DFT results

Task: estimate the DFT-HSE06 result for the (110) surface of ScHfZn2 in Fm-3m (9.3 Å film).
Answer: calculated bandgap energy 0.00 eV

Task: estimate the HSE12s result for KCuSe in #194.
Answer: calculated bandgap energy 1.49 eV

Q: What does r2SCAN+rVV10+SOC give for a (001) slab of VW₂ in #139 (13.9 Å thin film)?
A: The calculated bandgap energy is 0.00 eV.

Task: estimate the DFT-HSE06 result for a (010) slab of CsRbPb₂Bi₂ in #44 (10.5 Å thin film).
Answer: calculated bandgap energy 0.80 eV

Q: What does DFT (LDA) give for the (100) surface of ScPd2Cu in I4/mmm (4.0 Å film)?
A: The calculated bandgap energy is 0.00 eV.

Task: estimate the GW (G0W0 from PBE) result for Tl₃AsSe₂S in #8.
Answer: calculated bandgap energy 1.23 eV

Task: estimate the r2SCAN-L result for RhNi₂Al₄ in #12.
Answer: calculated bandgap energy 0.00 eV

Q: What does HSEsol give for Tl2GeF6 in Fm-3m?
A: The calculated bandgap energy is 5.91 eV.

Task: estimate the vdW-DF-C09 result for a (110) slab of VAgAl₂ in #123 (3.9 Å thin film).
Answer: calculated bandgap energy 0.00 eV

Task: estimate the DFT (LDA) result for AgInSn in #216.
Answer: calculated bandgap energy 0.00 eV

Task: estimate the r2SCAN+D3(BJ)-ATM result for a freestanding sheet of SnTeS₄ in #10 (layer count 1).
Answer: calculated bandgap energy 1.03 eV

Task: estimate the DFT (LDA) result for perovskite cadmium metastannate.
Answer: calculated bandgap energy 0.79 eV
Experiment gives it a band gap of 3.0 eV (powder).

Q: What does DFT-r2SCAN give for a (100) slab of SrMoNiP₂ in #119 (3.9 Å thin film)?
A: The calculated bandgap energy is 0.30 eV.

Q: What does DFT-r2SCAN give for a (100) slab of BaAuZn₂Si in #107 (6.6 Å thin film)?
A: The calculated bandgap energy is 0.00 eV.

Q: What does DFT-HSE06 give for a (112̄0) slab of FeIr₂ in #164 (6.7 Å thin film)?
A: The calculated bandgap energy is 0.00 eV.

Task: estimate the rVV10 result for A15 Nb₃Pb in #223.
Answer: calculated bandgap energy 0.00 eV
When it is measured, the band gap is 0 eV (A15, a metal, no gap).

Task: estimate the SOGGA result for the (10-10) surface of CoAl6Ge2 in P-62m (5.7 Å film).
Answer: calculated bandgap energy 0.00 eV

Q: What does r2SCAN+D3(BJ)-ATM give for a (100) slab of Sc₅SiTe₄ in #87 (13.6 Å thin film)?
A: The calculated bandgap energy is 0.00 eV.

Q: What does GW (G0W0 from r2SCAN) give for rhombohedral Ba₂BiSbO₆?
A: The calculated bandgap energy is 3.09 eV.

Task: estimate the DFT-HSE06 result for NiAuSn₄ in #14.
Answer: calculated bandgap energy 0.00 eV

Q: What does DFT-PBEsol give for the (100) surface of CaMg5La2 in I4/mmm (5.0 Å film)?
A: The calculated bandgap energy is 0.00 eV.

Task: estimate the DFT-HSE06 result for MgIn₂ in #8.
Answer: calculated bandgap energy 0.00 eV

Task: estimate the HSE03 result for a (110) slab of MgScZr₂ in #99 (4.5 Å thin film).
Answer: calculated bandgap energy 0.00 eV

Q: What does DFT-HSE06 give for MgSc₂In in #12?
A: The calculated bandgap energy is 0.00 eV.

Task: estimate the DFT-r2SCAN result for TaMnPt₂ in #139.
Answer: calculated bandgap energy 0.00 eV

Q: What does DFT-HSE06 give for V₃C in #59?
A: The calculated bandgap energy is 0.00 eV.

Task: estimate the DFT-HSE06 result for Sr₆S₅Se in #12.
Answer: calculated bandgap energy 3.37 eV

Task: estimate the DFT-PBEsol result for PbHg₄Se₅ in #44.
Answer: calculated bandgap energy 0.51 eV

Task: estimate the rev-vdW-DF2 result for the (11-20) surface of Ba2AuO2I in R-3m (4.3 Å film).
Answer: calculated bandgap energy 1.97 eV

Task: estimate the HISS result for Pt₂Ni₃Al₅ in #123.
Answer: calculated bandgap energy 0.00 eV

Task: estimate the DFT-HSE06 result for the (10-10) surface of Ca2RhZn3 in P63/mmc (9.2 Å film).
Answer: calculated bandgap energy 0.00 eV

Q: What does DFT-r2SCAN give for a (112̄0) slab of V₂PdAgS₄ in #164 (7.8 Å thin film) (remark: doubtful)?
A: The calculated bandgap energy is 0.00 eV.